Simulation summary

We ran PET-MAD-S 1.6 (machine-learned potential) on the rhombohedral Bi (0001) surface (11.5 Å film) and found that its surface formation energy is 0.16 J/m². Measurements on Bi (phase not stated) find a mean surface energy of 0.501 J/m² (509 to 518 K). When NbWTe4 (space group P-6m2, #187) is calculated with r²SCAN (remark: doubtful), the density of electronic states g(E) within roughly 0.4 eV on either side of the Fermi level is 0.431 states/eV per atom. When a sheet of B2CTe (space group R3m) (2 layers) is calculated with rev-vdW-DF2 (remark: doubtful), the workfunction is 3.33 eV. When an isolated sheet of 2H-TaS2 (4 layers) is calculated with WC, the workfunction is 6.04 eV. In the lab, TaS2 (P63/mmc) shows a work function of 5.6 eV. We ran GGA-PBEsol on the fcc Cu (111) surface (10.3 Å film) and found that its average nearest-neighbor distance is 2.513 Å, its separation of the film's two opposite outermost atomic planes is 8.200 Å and its shortest interatomic contact is 2.512 Å. When ordered Sn0.75Ge0.25O2 (space group P2, #3) is calculated with HSE, the calculated largest energy gap near the Fermi level is 3.027 eV and the calculated occupied-unoccupied gap is 3.027 eV. We ran AM05 on the ordered Hf0.5Ti0.5Si2 (010) surface (space group Amm2, #38) (5.4 Å film) (remark: doubtful: it includes the strain energy of another functional's geometry) and found that its surface formation energy is 2.34 J/m². When Sc3AlGa2N6 (space group C2/m, #12) is calculated with GGA-PBEsol (remark: doubtful), the effective mass of electrons is 0.45 m_e.